1. Pb4STe3 (space group C2/m, no. 12), +0.75% uniaxial strain parallel to [010]: r²SCAN a-axis lattice constant 14.94 Å, unit cell dimension b 4.556 Å, lattice constant c 7.803 Å, mass density 7.892 g/cm^3, ⟨d_NN⟩ 3.125 Å, shortest Pb–neighbor distance in the first coordination shell 3.047 Å
2. Ti2Pt2NiCuAl2 (space group P-4m2, no. 115), [001] axis strained by -3%, remaining dimensions unchanged: GGA-PBEsol lowest zone-center optical phonon frequency (negative if imaginary) -28.80 1/cm
3. calcium orthostannate (space group Pbam, no. 55), under 3 GPa: HSE average volume per atom 12.7 Å³ per atom [observed: Ca2SnO4 (Pbam) at ambient pressure: volume 13.02 Å³/atom (diffraction)]
4. Cs2S2O5 (space group P1): GGA-PBEsol Debye temperature Θ_D from the average sound velocity 148.7 K
5. NbV7Ru4 (space group Cm, no. 8): r²SCAN E_f -0.33 eV/atom
6. MgZnO2 (space group P-4m2): HSE calculated E_gap 3.70 eV [observed: Mg0.5Zn0.5O (alloy): band gap 4.5 eV (film, metastable solid solution)]
7. Al3Se2S2 (space group C2/m, no. 12): r2SCAN+D3(BJ) average DOS within approximately ±0.4 eV of the Fermi level 0.186 states/eV per atom
8. ScSi2NbO8 (space group I-4m2): sX-LDA calculated direct gap E_g,dir 4.593 eV
9. Li2Ca2PAs (space group P-6m2, no. 187): LDA hole eff. mass (directional harmonic avg.) 0.220 m₀, Hill shear modulus 44.93 GPa, Young's modulus (Voigt–Reuss–Hill average) 105.9 GPa, elastic stiffness c11 129.9 GPa, elastic stiffness c12 28.84 GPa
10. TlBiTe2 (space group R3m): GGA-PBEsol average volume per atom 34.2 Å³ per atom
11. HfGe2TiO8 (space group Cmm2, no. 35): r²SCAN Debye temperature Θ_D from the average sound velocity 660.3 K
12. YAlN2 (space group P3m1, no. 156): GGA-PBEsol long-wavelength refractive index n_∞ averaged over polarisation directions 2.501, optical birefringence (extraordinary minus ordinary) -0.136
13. In2B5N4As3 (space group Cm, no. 8): AM05 (remark: doubtful: it includes the strain energy of another functional's geometry) E_f -0.17 eV/atom
14. LuScCu2O2S2 (space group P4mm, no. 99): B1WC calculated E_gap 2.50 eV
15. CrRh2 (space group P63/mmc): SevenNet-l3i5 (machine-learned potential) (remark: without LO-TO splitting) top zone-centre optical mode 360 1/cm
16. Ca2PtPd (space group P4/mmm, no. 123): LDA average DOS within approximately ±0.2 eV of the Fermi level 0.281 states/eV per atom, average band velocity magnitude at E_F 6.428 10⁵ m/s
17. Ag2Zn2In2Se5S (space group P1): r²SCAN electron effective mass m* 0.09 m₀
18. TiGeO4 (space group I-4m2): r²SCAN a-axis lattice constant 3.708 Å, lattice constant c 9.628 Å, mass density 4.627 g/cm^3, ⟨d_NN⟩ 1.897 Å, shortest Ti–neighbor distance in the first coordination shell 1.925 Å, maximum first-shell bond length around titanium 2.010 Å
19. Y3Sc2InN6 (space group P4/mmm, no. 123): HSE a-axis lattice constant 3.345 Å, lattice constant c 14.17 Å, mass density 5.818 g/cm^3, ⟨d_NN⟩ 2.325 Å
20. TiIr4Al5 (space group P4/mmm, no. 123): GGA-PBEsol E_f -0.82 eV/atom
21. Ga3N2As (space group P3m1, no. 156): r²SCAN average DOS within approximately ±0.2 eV of the Fermi level 0.099 states/eV per atom
22. InGa3AlN5 (space group Imm2): r²SCAN average volume per atom 11.9 Å³ per atom
23. TiGaSb (space group P4/nmm, no. 129): LDA average DOS within approximately ±0.2 eV of the Fermi level 0.831 states/eV per atom
24. VNb2CN2 (space group I4/mmm, no. 139): GGA-PBEsol lowest zone-center optical phonon frequency (negative if imaginary) 123.2 1/cm